{"formula": "TiCu4Al", "sg": "Cmmm, no. 65", "xc": "HSE", "mean atomic volume [Å3/atom]": 12.9}
{"formula": "Nb10GaGe", "sg": "C2/m, no. 12", "xc": "PET-MAD-S 1.6 (machine-learned potential)", "mean atomic volume [Å3/atom]": 17.6}
{"formula": "MgCd2ZnTe4", "sg": "I-4, no. 82", "xc": "LDA", "mean atomic volume [Å3/atom]": 31.3}
{"formula": "CsCl-type NiAl", "xc": "r²SCAN", "mean atomic volume [Å3/atom]": 11.7, "measured": "volume = 11.96 Å³/atom (diffraction)"}
{"formula": "VSn", "sg": "I4/mmm", "xc": "r²SCAN", "mean atomic volume [Å3/atom]": 19.0}
{"formula": "In3Al3Sb5As", "sg": "P3m1, no. 156", "xc": "GGA-PBEsol", "mean atomic volume [Å3/atom]": 30.7}
{"formula": "SrScPO", "sg": "Pmc21, no. 26", "xc": "r²SCAN", "mean atomic volume [Å3/atom]": 23.8}
{"formula": "Ca6Se3TeS2", "sg": "C2/m", "xc": "PET-OMAD-S (machine-learned potential)", "mean atomic volume [Å3/atom]": 25.2}